{"formula": "Na2AgBi", "sg": "Cmcm", "xc": "TASK", "hole mass (harmonic mean over directions) [m_e]": 0.574}
{"formula": "CaLaIn₄", "sg": "Imm2, no. 44", "case": "-2% strain applied along the [100] axis", "xc": "DFT (r2SCAN)", "volume [Å³/atom]": 27.7}
{"formula": "BaGe₂Br₆", "sg": "C2/m, no. 12", "xc": "DD-RSH-CAM", "computed smallest direct gap [eV]": 4.102}
{"formula": "Cd2MnS3", "sg": "P63mc", "case": "+3% biaxial strain in the (11-20) plane, other dimensions held", "xc": "PET-OMat-S (machine-learned potential)", "remark": "not the ground state; without LO-TO splitting", "highest zone-center phonon frequency [cm-1]": 285}
{"formula": "L12 TaIr₃", "xc": "rMS-RPBEl", "volume [Å³/atom]": 14.6, "experiment": "volume 14.70 Å³/atom (diffraction)"}
{"formula": "Ag₂TlPBr₆", "sg": "R-3, no. 148", "xc": "DFT (PBEsol)", "lowest optical phonon at the zone centre (negative if imaginary) [cm⁻¹]": 23.62, "mean electronic relative permittivity": 5.747, "long-wavelength refractive index (mean over directions)": 2.397}
{"formula": "LiCd₂GaS₄", "sg": "I-42m, no. 121", "xc": "SCAN", "hole mass (harmonic mean over directions) [m_e]": 0.514}
{"formula": "BaSr2NiO4", "sg": "C2/c", "case": "at 7.5 GPa", "xc": "revM11", "computed band gap [eV]": 8.94}
{"formula": "Cs₂Na₃LiBiAs", "sg": "Pm, no. 6", "xc": "PET-OMat-S (machine-learned potential)", "lowest optical phonon at the zone centre (negative if imaginary) [cm⁻¹]": 26.84}
{"formula": "Li₃Ga", "sg": "Fm-3m, no. 225", "case": "-3.6% biaxial strain in (110), no Poisson relaxation", "xc": "PET-OMat-S (machine-learned potential)", "remark": "without LO-TO splitting", "highest zone-center phonon frequency [cm-1]": 428}
{"formula": "V2Al3", "sg": "C2/m", "xc": "DFT (r2SCAN)", "volume [Å³/atom]": 14.3}
{"formula": "SrAuGa₃", "sg": "I4mm, no. 107", "case": "with the lattice vectors of SrNiGa₃", "xc": "DFT (r2SCAN)", "mean distance to the nearest neighbour [Å]": 2.645, "mean distance from the Au site to its 5 nearest neighbours [Å]": 2.517}
{"formula": "SrAgIn₂Ge", "sg": "I4mm, no. 107", "xc": "optB88-vdW", "remark": "doubtful: it includes the strain energy of another functional's geometry", "formation energy [eV/atom]": -0.34}
{"formula": "LuYRu₂Si₂", "sg": "P4mm, no. 99", "xc": "BEEF-vdW", "density of states within about 0.2 eV of the Fermi level [states/eV per atom]": 0.619}
{"formula": "YOsGe₃", "sg": "I4mm, no. 107", "xc": "DFT (PBEsol)", "density [g/cm³]": 8.754, "mean distance to the nearest neighbour [Å]": 2.530, "lattice constant a [Å]": 4.337, "lattice constant c [Å]": 10.02, "mean distance from the Y site to its 17 nearest neighbours [Å]": 3.317}
{"formula": "BaYZn", "sg": "P4/mmm, no. 123", "xc": "PET-MAD-S 1.6 (machine-learned potential)", "bulk modulus [GPa]": 30}
{"formula": "MgScRh", "sg": "I4mm, no. 107", "xc": "DFT (r2SCAN)", "lowest optical phonon at the zone centre (negative if imaginary) [cm⁻¹]": 176.3}
{"formula": "CrN", "sg": "P-62m", "xc": "DFT (PBEsol)", "lowest optical phonon at the zone centre (negative if imaginary) [cm⁻¹]": 152.4}
{"formula": "Pt₂MgGa", "sg": "P4/mmm, no. 123", "case": "with the lattice vectors of Pt₂AgGa", "xc": "LAK", "remark": "doubtful", "mean Fermi velocity [10⁵ m/s]": 9.518}
{"formula": "Mg2LaAs2", "sg": "P-3m1", "xc": "PET-OMAD-S (machine-learned potential)", "shear modulus (Hill average) [GPa]": 32.38, "Young's modulus (Hill average) [GPa]": 81.89, "elastic constant C11 [GPa]": 99.92, "elastic constant C12 [GPa]": 28.29, "elastic constant C13 [GPa]": 44.23, "elastic constant C33 [GPa]": 88.15}
{"formula": "HfVP", "sg": "P-62m, no. 189", "xc": "PBEsol+SOC", "density of states within about 0.2 eV of the Fermi level [states/eV per atom]": 0.929, "largest spin moment on one atom [μB]": 0.687, "largest orbital moment on one atom, in size [μB]": 0.029}
{"formula": "Zr7Mo", "sg": "P4/mmm", "case": "on the lattice of Ta7Mo", "xc": "DFT (PBEsol)", "remark": "doubtful", "resistivity from phonons at 300 K (in the basal plane) [μΩ cm]": 46.33, "resistivity from phonons at 300 K (along c) [μΩ cm]": 54.99, "electron-phonon coupling constant λ": 2.009, "electrons' mean free path at 300 K [nm]": 1.218}
{"formula": "SrWO4", "sg": "P2/c", "xc": "DFT (PBEsol)", "transverse speed of sound in a polycrystal [km/s]": 2.420, "elastic Debye temperature [K]": 335.2}
{"formula": "SnFBr", "sg": "C2/m, no. 12", "case": "at 4 GPa", "xc": "rVV10", "lowest optical phonon at the zone centre (negative if imaginary) [cm⁻¹]": 38.33}
{"formula": "LuTaN₂O", "sg": "Ima2, no. 46", "xc": "DFT (r2SCAN)", "hole mass (harmonic mean over directions) [m_e]": 1.332}
{"formula": "K2Te", "sg": "P4/nmm", "xc": "DFT (LDA)", "formation energy [eV/atom]": -0.99}
{"formula": "ordered Ta₀.₅Nb₁.₅CP", "sg": "P3m1, no. 156", "xc": "mBEEF", "density of states within about 0.2 eV of the Fermi level [states/eV per atom]": 0.310}
{"formula": "KYPo₂", "sg": "P6₃/mmc, no. 194", "xc": "LDA+SOC", "computed band gap [eV]": 0.24}
{"formula": "K₂YBiS₄", "sg": "P2/m, no. 10", "case": "+0.75% strain applied along the [100] axis", "xc": "AM05", "computed band gap [eV]": 2.16}
{"formula": "InAuSb₂", "sg": "P3m1, no. 156", "xc": "DFT (PBEsol)", "density of states within about 0.2 eV of the Fermi level [states/eV per atom]": 0.537, "mean Fermi velocity [10⁵ m/s]": 6.472, "elastic constant C11 [GPa]": 46.65, "elastic constant C12 [GPa]": 46.02, "elastic constant C13 [GPa]": 50.93, "elastic constant C33 [GPa]": 94.20}
{"formula": "delafossite AgAlO2", "sg": "R-3m", "xc": "DFT (r2SCAN)", "remark": "without LO-TO splitting", "highest zone-center phonon frequency [cm-1]": 713, "experiment": "highest zone-centre phonon 711 cm⁻¹ (3-layer polytype, powder, Raman)"}
{"formula": "Ba2HfPtO6", "sg": "Fm-3m", "xc": "hybrid DFT (HSE06)", "computed band gap [eV]": 3.41}